[PET-OMat-S (machine-learned potential)] In₆P₃AsSb₂ (space group P3m1): volume = 30.2 Å³ per atom
[HSE03] Nb₃Ga₂ (space group P4/mbm): volume = 16.7 Å³ per atom [experiment: volume 16.77 Å³/atom (diffraction)]
[DFT (PBEsol)] Na₂O (space group P4₂/mnm): volume = 16.5 Å³ per atom [experiment: Na2O (Fm-3m): volume 14.25 Å³/atom (diffraction)]
[MACE-MPA-0 (machine-learned potential)] TiSiC2 (space group P63mc): volume = 11.6 Å³ per atom
[r2SCAN meta-GGA] Ir8Te5S7 (space group P1), +2.4% biaxial strain in the (001) plane: volume = 19.5 Å³ per atom
[DFT (PBEsol)] Si₃Ta₂C₂N₃ (space group R3m), at p = 16 GPa: volume = 8.6 Å³ per atom
[DFT (PBEsol)] Cs₃MoO₃H₃ (space group R3): volume = 19.6 Å³ per atom
[r2SCAN+D3(BJ)] AlBN2 (space group P21/m): volume = 11.0 Å³ per atom
[PET-OMat-S (machine-learned potential)] InYAl₂N₄ (space group P3m1), (0001) biaxial strain, ε = -3%: volume = 13.3 Å³ per atom
[AM05] TiW₅Al₂ (space group P4̄m2): volume = 15.0 Å³ per atom
[r2SCAN+rVV10] MgZr₂Mo (space group P4/mmm), +1.5% [001] uniaxial strain: volume = 20.6 Å³ per atom
[PBEsol+D3(BJ)] Cs₂La₂TeSe₃ (space group P3m1): volume = 34.9 Å³ per atom
[rev-vdW-DF2] As₂SSe₂ (space group R3̄m), +1.2% [112̄0] uniaxial strain: volume = 22.3 Å³ per atom
[EAM (force field)] TaCo₆Cu (space group P4/mmm), +1% [001] uniaxial strain: volume = 11.9 Å³ per atom
[PET-OMAD-S+D3(BJ) (machine-learned potential)] Sn₃SiS₄Se₄ (space group P2/m) (remark: doubtful: it relaxed to a cell whose proportions differ from the given one's by over 8%): volume = 21.5 Å³ per atom
[rev-vdW-DF2] Ti₂S₃Se (space group C2/m): volume = 19.5 Å³ per atom
[DFT (PBEsol)] Fe₂BiSbO₈ (space group Immm): volume = 11.1 Å³ per atom
[r2SCAN+D3(BJ)] NbI₅ (space group P1̄): volume = 39.0 Å³ per atom [experiment: volume 37.95 Å³/atom (diffraction)]
[DFT (PBEsol)] Ni2Al (space group Pnma): volume = 11.2 Å³ per atom
[BLYP] Co₂AlSn₂ (space group P3̄m1), (101̄0) biaxial strain, ε = -1%: volume = 17.2 Å³ per atom
[r2SCAN meta-GGA] Na2InBiI6 (space group R3), -1% biaxial strain in the (0001) plane: volume = 41.5 Å³ per atom
[rVV10] CH₃F (space group P2₁/c), at p = 4 GPa (remark: doubtful: the cells may differ in a second way, such as a distortion that only some of them made, so their differences needn't come from the stated change): volume = 7.2 Å³ per atom
[BEEF-vdW] Sm3InO (space group Pm-3m): volume = 25.9 Å³ per atom
[r2SCAN+D3(BJ)] CH3Cl (space group Cmc21): volume = 11.4 Å³ per atom